Calculated properties

According to DFT (LDA), galena (lead sulfide) has a polycrystalline longitudinal sound velocity of 3.740 km s⁻¹, a polycrystalline shear wave velocity of 2.091 km s⁻¹ and an elastic Debye temperature θ_D of 237.3 K. In experiments on it, the longitudinal speed of sound is 3460 m/s (NaCl type), the transverse speed of sound is 2.05 km/s (from the shear modulus and density) and the Debye temperature is 227 K (200 K, calorimetric).

According to DFT-r2SCAN, orthorhombic MnLi2Br2Cl2 (space group Cmmm, orthorhombic) (1 + 1 superlattice) has a polycrystalline longitudinal sound velocity of 3.673 km s⁻¹, a polycrystalline shear wave velocity of 2.136 km s⁻¹ and an elastic Debye temperature θ_D of 252.1 K.

At the DFT-PBEsol level, orthorhombic Au2TiSc (space group Pmm2, orthorhombic) (3 + 3 superlattice) shows a polycrystalline longitudinal sound velocity of 3.947 km s⁻¹, a polycrystalline shear wave velocity of 1.806 km s⁻¹ and an elastic Debye temperature θ_D of 232.9 K.

According to rigid-ion Morse (force field), rocksalt magnesium oxide has a polycrystalline longitudinal sound velocity of 9.292 km s⁻¹, a polycrystalline shear wave velocity of 5.363 km s⁻¹ and an elastic Debye temperature θ_D of 836.1 K. Experimentally, it has a longitudinal speed of sound of 9.696 km/s (rock salt, 293 K, Hill average of single-crystal constants, resonance), a transverse speed of sound of 6.046 km/s (rock salt, 298 K, Hill average from single-crystal constants, ultrasonic pulse) and a Debye temperature of 950 K (calorimetric, from low-temperature heat capacity).

At the MACE-MPA-0 (machine-learned potential) level, MgNbCo2 (space group Fm-3m) shows a polycrystalline longitudinal sound velocity of 6.039 km s⁻¹, a polycrystalline shear wave velocity of 3.212 km s⁻¹ and an elastic Debye temperature θ_D of 444.4 K.

At the DFT (LDA) level, rock-salt PbSe (space group Fm-3m) shows a polycrystalline longitudinal sound velocity of 3.436 km s⁻¹, a polycrystalline shear wave velocity of 1.942 km s⁻¹ and an elastic Debye temperature θ_D of 213.2 K. When it is measured, the longitudinal speed of sound is 3200 m/s (300 K, ultrasonic pulse-echo), the transverse speed of sound is 1760 m/s (NaCl type) and the Debye temperature is 138 K (cubic, single crystal).

At the PET-MAD-S 1.6 (machine-learned potential) level, cubic Os2Y (space group Fd-3m, cubic) shows a polycrystalline longitudinal sound velocity of 4.069 km s⁻¹, a polycrystalline shear wave velocity of 1.858 km s⁻¹ and an elastic Debye temperature θ_D of 238.2 K. In experiments on Os2Y (hexagonal Laves C14, MgZn2-type, P63/mmc), the Debye temperature is 291 K (calorimetric, low-temperature heat capacity).

At the PET-OMat-S (machine-learned potential) level, cubic RhCr2 (space group Fd-3m, cubic) shows a polycrystalline longitudinal sound velocity of 6.347 km s⁻¹, a polycrystalline shear wave velocity of 3.418 km s⁻¹ and an elastic Debye temperature θ_D of 490.8 K.

According to DFT-r2SCAN, metacinnabar (mercury sulfide) has a polycrystalline longitudinal sound velocity of 3.247 km s⁻¹, a polycrystalline shear wave velocity of 1.409 km s⁻¹ and an elastic Debye temperature θ_D of 159.6 K. As measured, HgS (cinnabar, P3121) has a longitudinal speed of sound of 2.4 km/s and a transverse speed of sound of 1.27 km/s. As measured, HgS (phase not stated) has a Debye temperature of 152 K (calorimetric, extrapolated to 0 K).

According to SevenNet-l3i5 (machine-learned potential), cubic Co8N (space group Fm-3m, cubic) has a polycrystalline longitudinal sound velocity of 5.487 km s⁻¹, a polycrystalline shear wave velocity of 2.709 km s⁻¹ and an elastic Debye temperature θ_D of 414.4 K.

According to PET-OMat-S (machine-learned potential), GaNiFe2 inverse Heusler alloy has a polycrystalline longitudinal sound velocity of 5.606 km s⁻¹, a polycrystalline shear wave velocity of 2.972 km s⁻¹ and an elastic Debye temperature θ_D of 433.7 K.

At the MACE-MPA-0 (machine-learned potential) level, fluorite-type platinum dialuminide shows a polycrystalline longitudinal sound velocity of 4.586 km s⁻¹, a polycrystalline shear wave velocity of 2.160 km s⁻¹ and an elastic Debye temperature θ_D of 279.3 K.

At the PET-MAD-S 1.6 (machine-learned potential) level, rock-salt ZrN (space group Fm-3m) shows a polycrystalline longitudinal sound velocity of 7.327 km s⁻¹, a polycrystalline shear wave velocity of 4.289 km s⁻¹ and an elastic Debye temperature θ_D of 615.7 K. In the lab, it shows a Debye temperature of 515 K (B1, calorimetric, computed per mole of metal atoms, not per mole of all atoms, low-temperature specific heat).

According to DFT (LDA), WFePt2 (space group P4/mmm) has a polycrystalline longitudinal sound velocity of 5.086 km s⁻¹, a polycrystalline shear wave velocity of 2.821 km s⁻¹ and an elastic Debye temperature θ_D of 388.8 K.

According to DFT (LDA), cubic ZnFe4Ta (space group F-43m, cubic) has a polycrystalline longitudinal sound velocity of 5.842 km s⁻¹, a polycrystalline shear wave velocity of 3.076 km s⁻¹ and an elastic Debye temperature θ_D of 451.8 K.

At the SevenNet-l3i5 (machine-learned potential) level, cubic NbRuSr2O6 (space group Fm-3m, cubic) shows a polycrystalline longitudinal sound velocity of 6.615 km s⁻¹, a polycrystalline shear wave velocity of 3.310 km s⁻¹ and an elastic Debye temperature θ_D of 468.4 K.

According to SevenNet-l3i5 (machine-learned potential), cubic PdYbSb (space group F-43m, cubic) has a polycrystalline longitudinal sound velocity of 3.194 km s⁻¹, a polycrystalline shear wave velocity of 1.562 km s⁻¹ and an elastic Debye temperature θ_D of 180.4 K.

According to DFT (LDA), zinc-blende ScN (space group F-43m) has a polycrystalline longitudinal sound velocity of 7.846 km s⁻¹, a polycrystalline shear wave velocity of 3.554 km s⁻¹ and an elastic Debye temperature θ_D of 497.1 K. Experiment gives ScN (Fm-3m) a Debye temperature of 721 K.

According to PET-OMAD-S (machine-learned potential), cubic AgYMg2 (space group F-43m, cubic) has a polycrystalline longitudinal sound velocity of 4.145 km s⁻¹, a polycrystalline shear wave velocity of 2.145 km s⁻¹ and an elastic Debye temperature θ_D of 256.5 K.

At the PET-OMat-S (machine-learned potential) level, cubic CoFe2Ge (space group F-43m, cubic) shows a polycrystalline longitudinal sound velocity of 6.003 km s⁻¹, a polycrystalline shear wave velocity of 3.122 km s⁻¹ and an elastic Debye temperature θ_D of 458.6 K.

At the PET-OMat-S (machine-learned potential) level, Heusler FeCo2Ge (space group Fm-3m) shows a polycrystalline longitudinal sound velocity of 5.388 km s⁻¹, a polycrystalline shear wave velocity of 2.694 km s⁻¹ and an elastic Debye temperature θ_D of 395.3 K.